Simulation summary

Crystal  Space group  System  experiment  Theory  Remark  Result
rock-salt HfC  Fm-3m  -  -  B3LYP  -  volume per atom 12.8 Å³/atom
C40 CrSi2  P6222  -  -  r2SCAN+rVV10  -  cohesive energy (Ec) 4.74 eV atom⁻¹
D022 TiAl3  -  -  formation enthalpy -34 kcal/mol  rev-vdW-DF2  -  formation energy per atom -0.40 eV atom⁻¹
NiB  Cmcm  on the r2SCAN structure  formation enthalpy -46 kJ/mol (quoted from thermochemical reference data)  RPA  -  formation energy per atom -0.16 eV atom⁻¹
alpha-BiB3O6  -  -  bulk modulus 38 GPa (high-pressure powder XRD)  HSE06  -  bulk modulus B0 52 GPa
kesterite Cu2ZnGeS4  I-4  -  -  LAK  -  volume per atom 19.5 Å³/atom
zinc-blende GaP  F-43m  -  refractive index 3.37 (sphalerite)  B3LYP  of the electrons alone, at long wavelengths  index of refraction 3.03; refractive index anisotropy (Δn) 0.000
orthorhombic CsB3O5  P2_12_12_1  -  a = 6.18, b = 8.48, c = 9.17 Å (diffraction, on the paper's own axes)  BEEF-vdW  -  lattice parameter a 6.174 Å; b-axis length 8.609 Å; lattice constant c 9.848 Å
NaCl-type NaI  -  -  bulk modulus 15.1 GPa (NaCl structure, 298 K, adiabatic)  vdW-DF2  -  bulk modulus B0 16 GPa
fangite (Tl3AsS4)  -  -  a = 8.894, b = 10.855, c = 9.079 Å (diffraction, on the paper's own axes)  AM05  -  lattice parameter a 9.103 Å; b-axis length 10.866 Å; lattice constant c 9.171 Å
orthorhombic IrSe2  Pnma  -  -  r2SCAN+rVV10, corrected for spin-orbit coupling  -  formation energy per atom -0.41 eV atom⁻¹
B2 YIr  Pm-3m  -  volume 19.65 Å³/atom (diffraction)  PBE  -  volume per atom 20.2 Å³/atom